Calculated properties

We ran GGA-PBEsol on trigonal Rb₂LiIrI₆ (space group No. 164) (under 1 GPa) and found that its calculated E_g is 1.24 eV.
We ran WC on monoclinic Pd₂B (space group No. 12) and found that its calculated E_g is 0.00 eV.
When FeB2 (space group Pnma) (at 15 GPa) is calculated with r²SCAN, the calculated E_g is 0.54 eV.
We ran DFT-LDA on monoclinic Au₂Ga₂Te₃Se (space group No. 5) (-3.6% biaxial strain parallel to (001)) and found that its calculated E_g is 0.00 eV.
When rocksalt MgO is calculated with LC-ωPBE, the calculated E_g is 12.32 eV. When MgO (Fm-3m) is measured, the band gap is 7.7 eV (rock salt).
We ran N12-SX on cubic MgScCu₄ (space group No. 216) and found that its calculated E_g is 0.00 eV.
We ran HSE on Co3Si (space group Pm-3m) (-0.75% biaxial strain in the (111) plane) and found that its calculated E_g is 0.00 eV. In experiments on unstrained Co3Si (phase not stated), the band gap is 0 eV (metallic, no gap).
We ran mBEEF on cubic ScAlRh₂ (space group No. 225) (same cell size and shape as ScZrRh₂) and found that its calculated E_g is 0.00 eV.
When tetragonal Hf₃MoRu₂ (space group No. 123) is calculated with rMS-RPBEl, the calculated E_g is 0.00 eV.
When monoclinic Sr₂CAs₂ClBr (space group No. 8) (-1.5% [010] uniaxial strain) is calculated with HSE, the calculated E_g is 1.83 eV.
We ran HSE on monoclinic SnFBr (space group No. 12) (under 8 GPa) and found that its calculated E_g is 2.64 eV.
When wurtzite GaP (space group P63mc) (+0.5% biaxial strain in the (11-20) plane) is calculated with sX-LDA, the calculated E_g is 1.76 eV. Measurements on GaP (P63mc) find a band gap of 2.19 eV (nanostructure, film, 10 K, photoluminescence excitation).
We ran DFT-LDA on tetragonal In₄AlPAs₄ (space group No. 119) (same cell size and shape as In₄AlPSb₄) and found that its calculated E_g is 0.00 eV.
When rhombohedral SrPdH₆ (space group No. 166) is calculated with DD-r2SCANH, the calculated E_g is 3.44 eV.
We ran r²SCAN on monoclinic La₂GaCu₃O₆ (space group No. 12) and found that its calculated E_g is 2.41 eV.
When rhombohedral Ga₂Al₃PAs₄ (space group No. 160) is calculated with HSE, the calculated E_g is 1.83 eV.
We ran HSE on GeSiC (space group P3m1) (at 12 GPa) and found that its calculated E_g is 0.00 eV.
When tetragonal TiVW₆ (space group No. 123) is calculated with HISS+SOC, the calculated E_g is 0.00 eV.
We ran r2SCAN+SOC on rhombohedral Ba₂Rh₂Si (space group No. 166) and found that its calculated E_g is 0.00 eV.
When cubic Mg₂Y (space group No. 227) is calculated with HISS+SOC, the calculated E_g is 0.00 eV.
We ran LAK on chalcopyrite CuAlSe₂ (+0.75% [110] uniaxial strain) and found that its calculated E_g is 1.86 eV. In the lab, unstrained CuAlSe2 (chalcopyrite, I-42d) shows a band gap of 2.7 eV (direct).
We ran HSE on trigonal Mg₄HgZnTe₆ (space group No. 156) (same cell size and shape as Cd₄HgZnTe₆) and found that its calculated E_g is 1.42 eV.
When trigonal RbMgBiCl₆ (space group No. 149) is calculated with DD-PBE0, the calculated E_g is 6.42 eV.
When rhombohedral Ni₄Au (space group No. 166) (under 2 GPa) is calculated with HSE (remark: doubtful: the cell isn't fully relaxed), the calculated E_g is 0.00 eV.